{"compound": "La-Rh-Pb compound LaRhPb", "space_group": "P-62m, #189", "method": "r²SCAN", "formation energy [eV/atom]": -0.77}
{"compound": "radium aluminum niobium oxide Ra2AlNbO6", "space_group": "Fm-3m, #225", "method": "r2SCANh", "calculated band gap [eV]": 4.30}
{"compound": "Cs2BaGe4", "space_group": "P3m1", "method": "r²SCAN", "magnetic moment [μB/atom]": 0.00}
{"compound": "Li2Si2O5", "space_group": "Ccc2, #37", "method": "r2SCAN+U+rVV10", "volume [Å³/atom]": 11.2, "experiment": "volume = 11.23 Å³/atom (293 K, diffraction)"}
{"compound": "ZrFe2Co3", "space_group": "P6/mmm", "method": "r²SCAN", "volume [Å³/atom]": 13.3}
{"compound": "lutetium bismuth indium oxide Lu2BiInO6", "space_group": "R3, #146", "method": "r2SCAN+U", "magnetic moment [μB/atom]": 0.00}
{"compound": "A15 Cr3Ge", "system": "non-spin-polarized", "method": "r²SCAN", "bulk modulus [GPa]": 252}
{"compound": "potassium manganese bromide K2MnBr6", "space_group": "Fm-3m, #225", "method": "r2SCAN+rVV10", "volume [Å³/atom]": 29.0}
{"compound": "manganese tantalum oxide MnTaO4", "space_group": "Pc, #7", "method": "PBE", "density [g/cm³]": 7.44, "energy above competing phases [meV/atom]": 27, "cohesive energy [eV/atom]": 6.40}
{"compound": "zinc manganese fluoride ZnMnF4", "space_group": "P21/c, #14", "method": "r2SCAN+U", "volume [Å³/atom]": 12.3}
{"compound": "C4N4Te4", "space_group": "C2/m, #12", "method": "HSE06+D3", "magnetic moment [μB/atom]": 0.00}
{"compound": "K2Sc2GeS5", "space_group": "R3m", "method": "r2SCAN+rVV10", "formation energy [eV/atom]": -1.67}
{"compound": "strontium mercury nickel oxide Sr2HgNi2O5", "space_group": "P-3m1, #164", "method": "r2SCAN+U", "formation energy [eV/atom]": -1.54}
{"compound": "potassium sodium manganese oxide KNaMn2O4", "space_group": "P21/m, #11", "method": "r2SCAN+rVV10", "volume [Å³/atom]": 12.1}
{"compound": "calcium titanium tin oxide Ca2TiSnO6", "space_group": "P21/c, #14", "method": "r2SCANh", "magnetic moment [μB/atom]": 0.00}
{"compound": "lithium palladium fluoride Li2PdF6", "space_group": "P42/mnm, #136", "method": "r²SCAN", "density [g/cm³]": 4.06, "energy above competing phases [meV/atom]": -129, "cohesive energy [eV/atom]": 3.69, "experiment": "density = 4.02 g/cm³ (Na2SnF6 type, X-ray)"}
{"compound": "Li2TlAgF6", "space_group": "R-3", "method": "r²SCAN", "volume [Å³/atom]": 15.2}
{"compound": "cadmium zinc chloride CdZnCl4", "space_group": "P2/m, #10", "method": "HSE06+D3", "calculated least direct gap [eV]": 5.01, "density [g/cm³]": 3.60}
{"compound": "scandium tungsten carbide ScWC2", "space_group": "I41/amd, #141", "method": "r²SCAN", "shear modulus [GPa]": 203, "Young's modulus [GPa]": 490}
{"compound": "RbSbF6", "space_group": "Fm-3m, #225", "method": "DD-r2SCANH with spin-orbit coupling", "excess of the least direct gap over the band gap by DD-r2SCANH [eV]": 0.00}
{"compound": "silver cadmium oxide Ag2CdO4", "space_group": "P2/c, #13", "method": "r²SCAN", "formation energy [eV/atom]": -0.32}
{"compound": "Mg2SbN3", "space_group": "P42/mnm, #136", "method": "r2SCANh", "calculated least direct gap [eV]": 2.71, "density [g/cm³]": 4.21}
{"compound": "Ir-In compound IrIn2", "space_group": "Fm-3m, #225", "method": "r²SCAN", "formation energy [eV/atom]": -0.28}
{"compound": "Hf-Fe compound HfFe5", "space_group": "P6/mmm, #191", "method": "r²SCAN", "volume [Å³/atom]": 13.7}
{"compound": "Cs2ReCl6", "space_group": "Fm-3m", "method": "HSE06", "calculated least direct gap [eV]": 3.09}
{"compound": "Gd-Ru-Cu-Ag compound Gd12Ru2Cu3Ag2", "space_group": "Imm2, #44", "system": "temperature: 800", "method": "PET-OMat, by classical dynamics at 300 K", "linear thermal expansion at 300 K in dynamics under a universal potential [10⁻⁶/K]": 14.8}
{"compound": "Y-Ir-Sn compound YIrSn", "space_group": "Pnma, #62", "method": "r²SCAN", "volume [Å³/atom]": 21.2}
{"compound": "Li2Gd", "space_group": "Fd-3m", "method": "PBE", "formation energy [eV/atom]": 0.09}
{"compound": "Ce-Ni-Ir compound CeNiIr4", "space_group": "R3m, #160", "method": "r²SCAN", "magnetic moment [μB/atom]": 0.00}
{"compound": "Ba-Al compound Ba3Al8", "space_group": "Immm, #71", "method": "PBE", "volume [Å³/atom]": 27.5}
{"compound": "sodium barium phosphide NaBaP", "space_group": "P63/mmc, #194", "method": "HSEsol", "magnetic moment [μB/atom]": 0.00}
{"compound": "Na3MgNi4O8", "space_group": "C2/m", "method": "r²SCAN", "density [g/cm³]": 4.97, "energy above competing phases [meV/atom]": 33, "cohesive energy [eV/atom]": 4.43}